Compound; Space group; Theory; Result; expt.
rocksalt niobium(IV) carbide; -; vdW-DF-cx; "elastic constant C33 710 GPa; elastic constant C44 172 GPa; elastic constant C66 172 GPa"; C44 150 GPa (rock salt, single crystal)
AuSe; C2/m; r2SCAN0; energy of formation -0.2 eV per atom; formation enthalpy -3.9 kJ/mol (β, 298 K)
KTaO3 (potassium tantalum oxide); Pm-3m; HSE06; energy of formation -2.7 eV per atom; formation enthalpy -1408 kJ/mol (perovskite, powder, calorimetry)
B6LaNi12; Cmc21; r2SCAN; "lattice constant a 9.538 Å; lattice constant b 7.349 Å; lattice constant c 11.002 Å"; a = 9.598, b = 7.414, c = 11.075 Å (diffraction, on the paper's own axes)